Computed values

r2SCAN+rVV10 run on C2H2F5N3S (P21/c) finished: average volume per atom = 10.9 Å³ per atom; vs experiment: volume 11.42 Å³/atom (90 K, diffraction)
r2SCAN+rVV10 run on C12H8N2O4Se (C2/c) finished: average volume per atom = 10.3 Å³ per atom
r2SCAN+rVV10 run on Sr2ScAlSe5 (Cmc21) finished: average volume per atom = 25.6 Å³ per atom
r2SCAN run on CaMgZn11 (C2/m) finished: average volume per atom = 15.9 Å³ per atom
r2SCAN run on Sc4Pd3Au (R-3m) finished: average volume per atom = 18.3 Å³ per atom
r2SCAN run on Y2MnCoGe2C (Cm) finished: average volume per atom = 16.6 Å³ per atom
r2SCAN+rVV10 run on Sr3AlAs3 (Pnma) finished: average volume per atom = 27.9 Å³ per atom; vs experiment: Sr3AlAs3 (Cmce): volume 28.48 Å³/atom (200 K, diffraction)
r2SCAN+U run on Mg2InMoO6 (P1) finished: average volume per atom = 11.1 Å³ per atom
r2SCAN run on NbRuGe (Pnma) finished: average volume per atom = 15.5 Å³ per atom
r2SCAN run on Li3BiZn2O6 (C2/m) finished: average volume per atom = 10.1 Å³ per atom
r2SCAN run on La2Mg4FePt (Amm2) finished: average volume per atom = 23.6 Å³ per atom
r2SCAN+rVV10 run on Cs2NaLi3Sb2 (Pm) finished: average volume per atom = 32.9 Å³ per atom